Q: What does SevenNet-l3i5 (machine-learned potential) give for 6H-silicon carbide (starting from P63mc structure 2)?
A: The total-energy difference E − E_R3m is -0.15 meV/atom.

Q: What does HSE06 hybrid DFT give for indium aluminum oxide (InAlO$_2$) [Cm]?
A: The V/N is 18.6 A^3/atom.

Q: What does DFT (PBEsol) give for Mn13Co2 [C2/m] (remark: doubtful)?
A: The cell parameter a is 10.43 Å, the unit-cell parameter b is 3.457 Å, the c is 8.879 Å, the density is 8.805 g/cm^3, the mean NN distance is 2.414 Å and the angle β between the conventional lattice vectors a and c is 101.4 degrees.

Q: What does WC give for TaPt2Al2Ge [I4/mmm] (remark: doubtful: it includes the strain energy of another functional's geometry)?
A: The formation energy per atom is -0.51 eV atom⁻¹.

Q: What does HSE06 hybrid DFT give for Au6In5 [C2/m] (-3% uniaxial strain along [100])?
A: The V/N is 21.0 A^3/atom.

Task: estimate the DFT (PBEsol) result for intermetallic Pt$_3$Cu$_7$ [Amm2].
Answer: density 13.60 g/cm^3, mean NN distance 2.554 Å, cell parameter a 3.702 Å, unit-cell parameter b 3.705 Å, c 18.34 Å and average distance from the Cu site to its 12 nearest neighbors 2.599 Å

Q: What does HSE06 hybrid DFT give for tantalum cobalt aluminum arsenide (Ta$_2$Co$_2$AlAs) [Ama2]?
A: The calculated band gap is 1.21 eV.

Q: What does HSE06 hybrid DFT give for silver cadmium aluminum sulfide (AgCd$_2$AlS$_4$) [Ama2]?
A: The configurational energy (I$\bar{4}$2m ordering taken as zero) is 67.09 meV/atom.

Q: What does r2SCAN meta-GGA give for Al$_2$NP [R3m] (P = 2 GPa)?
A: The cell parameter a is 3.437 Å, the c is 17.29 Å, the density is 2.786 g/cm^3, the mean NN distance is 2.016 Å, the minimum distance from P to its nearest neighbors is 2.235 Å and the maximum first-shell P–neighbour separation r$_{max}$ is 2.325 Å.

Q: What does DFT (PBEsol) give for intermetallic Sc$_3$RuIr$_2$Al$_3$ [P$\bar{6}$2m] (-3.6% [0001] uniaxial strain)?
A: The V/N is 16.1 A^3/atom.

Task: estimate the PET-MAD-S 1.6 (machine-learned potential) result for Pb$_3$MgSe$_2$Te$_2$ [Cmm2].
Answer: B$_0$ 36 GPa

Task: estimate the DFT (PBEsol) result for hexagonal dichromium nitride.
Answer: V/N 9.3 A^3/atom
When it is measured, the volume is 9.97 Å³/atom (diffraction).